| Compound | Symmetry | System | Theory | Remark | Result | experiment |
|---|---|---|---|---|---|---|
| Co2Ni3Cu3 | #99 | +2% biaxial strain in the (110) plane | EAM (force field) | - | volume 11 Å³/atom | - |
| WMoSe4 | #59 | +1% uniaxial strain along [010] | r²SCAN+D3(BJ)-ATM | - | computed band gap 1.1 eV | Mo0.5W0.5Se2 (monolayer, P63/mmc): optical gap = 1.57 eV (monolayer, 300 K, photoluminescence) |
| CdZn2O3 | Imm2 | - | DFT-PBEsol | - | lattice constant a 3.302 Å; lattice constant b 10.01 Å; lattice constant c 4.729 Å; density 6.184 g/cm³; mean distance to the nearest neighbour 2.000 Å; shortest distance from Zn to its first shell of neighbours 1.960 Å | - |
| high quartz (SiO2) | - | - | PW91 | - | volume 14 Å³/atom | volume = 13.23 Å³/atom (diffraction) |
| Li2TaNbO6 | #146 | - | DFT (LDA) | doubtful: it includes the strain energy of another functional's geometry | formation energy -2.9 eV/atom | - |
| Ni2GeSi | Pmc21 | +3% uniaxial strain along [100] | DFT-r2SCAN | - | volume 13 Å³/atom | - |
| BeO | F-43m | - | SevenNet-0+D3(BJ) (machine-learned potential) | - | volume 7 Å³/atom | BeO (P63mc): volume = 6.90 Å³/atom (diffraction) |
| K2S3 | Cmc21 | +1.5% biaxial strain in the (001) plane | PET-OMAD-S (machine-learned potential) | - | volume 27 Å³/atom | unstrained K2S3 (Cmc21): volume = 27.08 Å³/atom (diffraction) |
| Ca2RuPbO6 | #123 | - | MACE-MPA-0 (machine-learned potential) | without LO-TO splitting | highest zone-center phonon frequency 767 cm-1 | - |
| TaNbO5 | #6 | at 1.5 GPa | DFT-PBE | - | volume 14 Å³/atom | - |
| Cd7SSe2Te4 | Cm | - | DFT-PBE | - | volume 33 Å³/atom | - |
| GeSi4 | #160 | -0.75% biaxial strain in the (0001) plane | Tersoff (force field) | - | energy relative to the unstrained cell 1.523 meV/atom; mean in-plane stress, positive in tension -1.599 GPa | - |
| CdPbAsCl | #156 | - | DFT (LDA) | - | computed band gap 0.0 eV | - |
| B2 NiAl | - | - | DFT-PBE | - | resistivity times mean free path, ρλ (in the basal plane) 7.425 10⁻¹⁶ Ω m²; resistivity times mean free path, ρλ (along c) 7.405 10⁻¹⁶ Ω m² | - |
| Sn3SiO8 | #47 | on the lattice of Sn3GeO8 | BLYP | - | hole mass (harmonic mean over directions) 1.892 m_e | - |
| RuPt | #166 | +0.5% biaxial strain in the (0001) plane | DFT-r2SCAN | - | strain normal to the (0001) plane -0.318 % | - |
| NdSn2Pb | #123 | - | LAK | - | density of states within about 0.2 eV of the Fermi level 0.912 states/eV per atom; spin polarisation near the Fermi level 50.04 %; largest spin moment on one atom 3.215 μB | - |
| Pb2ZrTiO6 | #107 | +2.4% uniaxial strain along [001] | DFT-PBEsol | - | computed band gap 2.2 eV | - |
| Bi5SbSe4Te5 | #8 | - | SevenNet-l3i5+D3(BJ) (machine-learned potential) | without LO-TO splitting | highest zone-center phonon frequency 159 cm-1 | - |
| Al4P3As | Amm2 | - | DFT-r2SCAN | - | formation energy -0.7 eV/atom | - |
| SnZnO2 | #51 | - | DFT (LDA) | - | computed band gap 0.0 eV | - |
| In2GaP3 | #8 | - | DFT-PBE | - | mean distance from the P site to its 4 nearest neighbours 2.517 Å | - |
| AgCu2Al3O6 | #12 | -1% biaxial strain in the (001) plane | DFT-PBEsol | - | mean electron effective mass 0.63 m_e | - |
| InGaS3 | C2/m | +0.5% biaxial strain in the (001) plane | HSE06@PBE | - | computed band gap 1.7 eV | unstrained InGaS3 (P61): band gap = 2.73 eV (imaging spectroscopic ellipsometry) |
| K2TaNbO6 | #123 | -1% biaxial strain in the (001) plane | DFT-PBEsol | - | energy relative to the unstrained cell 4.379 meV/atom; mean in-plane stress, positive in tension -5.212 GPa | - |
| Ba3HfTi2O9 | #99 | - | RPBE | doubtful: it includes the strain energy of another functional's geometry | formation energy -3.2 eV/atom | - |
| Ga2AlP3 | #119 | -0.75% biaxial strain in the (001) plane | HSE06@PBE | - | computed smallest direct gap 2.561 eV | - |
| ZrMoCl4 | P2/m | - | rev-vdW-DF2 | - | volume 20 Å³/atom | - |
| CaMn2As2O10 | Fddd | - | PBE+U | - | net magnetic moment 0.4 μB/atom | - |
| Mn3Sn | #139 | +2.4% biaxial strain in the (001) plane | DFT-PBEsol | - | lattice constant a 3.956 Å; lattice constant c 7.125 Å; density 8.446 g/cm³; mean distance to the nearest neighbour 2.662 Å; shortest distance from Sn to its first shell of neighbours 2.662 Å; longest distance from Sn to its first shell of neighbours 2.797 Å | - |
| Hf4C3N | #221 | - | DFT-PBE | doubtful: it includes the strain energy of another functional's geometry | formation energy -1.3 eV/atom | - |
| MnFe3 | Pm-3m | +1.5% biaxial strain in the (001) plane | DFT-r2SCAN | doubtful | density of states within about 0.2 eV of the Fermi level 1.474 states/eV per atom; mean Fermi velocity 2.872 10⁵ m/s | - |